Calculated properties

| Crystal | Symmetry | Case | Theory | Remark | Calculated energy band gap [eV] | experiment |
|---|---|---|---|---|---|---|
| HfSeTe | - | free-standing 2D crystal | r²SCAN | - | 0.30 | - |
| Li2HN | R3m | - | PBE | - | 2.58 | - |
| ZB InP | - | - | r²SCAN | - | 1.04 | band gap 1.34 eV (cubic, 293 K) |
| BaPbZr2O6 | Pmm2 | - | HSE06 | - | 4.82 | - |
| NiAs-type CrSb | - | under 15 GPa pressure | r²SCAN | - | 0.00 | CrSb (P63/mmc) at ambient pressure: band gap 0 eV (metallic, no gap) |
| CdSe | P6_3mc | - | HSE06@PBE | - | 1.24 | CdSe (phase not stated): band gap 1.73 eV (bulk (large) crystals) |
| Ga2AlP3 | I-4m2 | - | r²SCAN | - | 1.95 | - |
| SnSi3 | P-4m2 | +2.25% uniaxial deformation along [110], cell otherwise fixed | HSE06@PBE | - | 0.76 | - |
| GeSi7 | P-43m | - | r²SCANh | - | 1.04 | - |
| NaBiTe2 | I4_1/amd | +6.75% shear, axes [110] and [001] | PBEsol | doubtful: the cells may differ in a second way, such as a distortion that only some of them made, so their differences needn't come from the stated change | 0.43 | - |
| L12 Pt3In | - | -1.6% biaxial strain parallel to (111) | LDA | - | 0.00 | unstrained Pt3In (Cu3Au type, Pm-3m): band gap 0 eV (a metal, no gap) |
| Ge3Si3N8 | Pm | - | GLLB-SC | - | 4.92 | - |